Compound  Space group  System  Theory  Remark  Result  experiment
GaAl3Sb4  No. 8  -  PET-OMAD-S (machine-learned potential)  -  Debye characteristic temperature from elastic data 259.5 K  -
BaZnAlSi2  No. 119  -  PET-MAD-S 1.6 (machine-learned potential)  without LO-TO splitting  ω_max(Γ) 319 cm-1  -
ZrTiCo2Cu2In2  No. 115  -  r2SCAN  -  average volume per atom 15.0 Å3/atom  -
FeNi2MgN  No. 123  -  LDA (VWN)  -  DOS within ~0.2 eV of E_F 0.982 states/eV per atom; spin polarization near E_F -4.73 %; maximum site-projected spin moment 1.433 μB  -
CsCl-type MnRh  -  -  PBEsol  without LO-TO splitting  ω_max(Γ) 232 cm-1  -
LuSi2TaO8  No. 119  -  SG4  -  directionally averaged hole effective mass (harmonic mean) 5.709 m0  -
huanzalaite (MgWO4)  -  +1.6% (001) biaxial strain, out-of-plane dimension fixed  PBEsol  -  calculated energy gap 3.34 eV  unstrained MgWO4 (wolframite, monoclinic, P2/c): band gap 4.06 eV
SrCaIr2Si2  P4mm  -  PBEsol  -  average volume per atom 21.0 Å3/atom  -
MnSi4  I4/mmm  -  HSE12  -  DOS within ~0.4 eV of E_F 0.199 states/eV per atom; spin polarization near E_F -10.18 %; maximum site-projected spin moment 2.348 μB  -
Cs2KRbSe2  No. 115  -  HSE03+SOC  -  calculated energy gap 2.34 eV  -
CdLa2N2  I4/mmm  -  PBEsol  -  lowest zone-center optical phonon frequency (negative if imaginary) 95.15 cm-1  -
HgZn4S2Se3  No. 160  -  HISS  -  electron effective mass m* 0.16 m0  -